DFT results

- PdBaGe3 (I4mm): SCAN V/N 21.5 A^3/atom
- Mo2WS4Te2 (Cm), +1% strain applied along the [010] axis: rVV10 V/N 21.3 A^3/atom
- L11 PtCu (R-3m): r2SCAN V/N 13.6 A^3/atom
- Cu4Ni2Sn3Sb3 (R32), +2% biaxial strain in the (11-20) plane: HSE06 V/N 18.6 A^3/atom
- Rh7Ti (Fm-3m), (001) plane strained biaxially by +3%: LDA V/N 13.7 A^3/atom
- Mg2ZnCdPt2O8 (Imm2), +0.5% uniaxial strain along [010]: PBEsol V/N 11.6 A^3/atom
- MoTiS3Se (Cm): r2SCAN+rVV10 V/N 19.1 A^3/atom
- Al4InP3As2 (R3m): LDA V/N 21.9 A^3/atom
- Mg3In2O6 (R3m): HSE06 V/N 12.7 A^3/atom
- wurtzite GaN (P63mc), +1.2% uniaxial strain along [1-100]: GFN1-xTB (tight binding) V/N 13.0 A^3/atom [experiment: unstrained GaN (P63mc): volume = 11.52 Å³/atom (diffraction)]
- Cu2AgAu (P4/mmm): vdW-DF-cx V/N 14.3 A^3/atom
- Co2CaAs2 (P-3m1): PBEsol V/N 17.0 A^3/atom
- Nb6Pt3CuNi2 (C2/m), at 5 GPa: r2SCAN+SOC V/N 14.9 A^3/atom
- In7P2As4Sb (R3m): PET-OMAD-S (machine-learned potential) V/N 28.2 A^3/atom
- Sn3PbS4 (Cmmm): HSE06 V/N 25.1 A^3/atom
- Si4C3Ge (P-43m), (001) plane strained biaxially by +1.5%: r2SCAN V/N 12.9 A^3/atom